First-principles data

ordered K0.5Na0.5CrSe2 [C2/m], alternating spin-up and spin-down (100) planes | PBEsol | atomic volume 21.4 Å³ per atom
ordered Al0.5Ga1.5O3 [Cm] | PBEsol | atomic volume 10.2 Å³ per atom
SrZrTe3 [P63/mmc] | PBE | atomic volume 33.7 Å³ per atom
TaSi3C2Ge2 [Pm], at 20 GPa | PBEsol | atomic volume 11.9 Å³ per atom
PtV [P4/mmm] | PBEsol | atomic volume 13.8 Å³ per atom [experiment: volume = 14.08 Å³/atom (diffraction)]
Nb4CN3 [P-3m1], -1.6% (11-20) biaxial strain | PBE | atomic volume 10.7 Å³ per atom
Ge7Si [Cmm2], +2% biaxial strain in the (001) plane | Tersoff (force field) | atomic volume 23.0 Å³ per atom
Cd3In [Pm-3m] | PBEsol | atomic volume 22.0 Å³ per atom
ordered RbCl0.8I0.2 [P4/mmm] | PET-MAD-S 1.6 (machine-learned potential) | atomic volume 37.9 Å³ per atom
Pb2SeTe [Pm], -1.5% biaxial strain in the (010) plane | PBE | atomic volume 32.2 Å³ per atom
defect chalcopyrite CdGa2S4 [I-4] | PET-MAD-S 1.6 (machine-learned potential) | atomic volume 22.8 Å³ per atom [experiment: volume = 22.37 Å³/atom (diffraction)]
ordered GeS0.5Se0.5 [Pmn21], +1.6% (010) biaxial strain | rev-vdW-DF2 | atomic volume 22.7 Å³ per atom
ordered NiP0.5As0.5 [Amm2], Amm2 site ordering, fraction of unlike pairs = 39% | MACE-MPA-0 (machine-learned potential) | atomic volume 13.6 Å³ per atom
L10 AgSbTe2 | PBE | atomic volume 28.6 Å³ per atom [experiment: volume = 27.91 Å³/atom (293 K, diffraction)]
TaVO5 [Pmn21], +0.8% (010) biaxial strain | r²SCAN+D3(BJ) | atomic volume 13.0 Å³ per atom [experiment: unstrained TaVO5 (Pnma): volume = 16.19 Å³/atom (diffraction)]
In2GaAs3 [Imm2] | rev-vdW-DF2 | atomic volume 27.6 Å³ per atom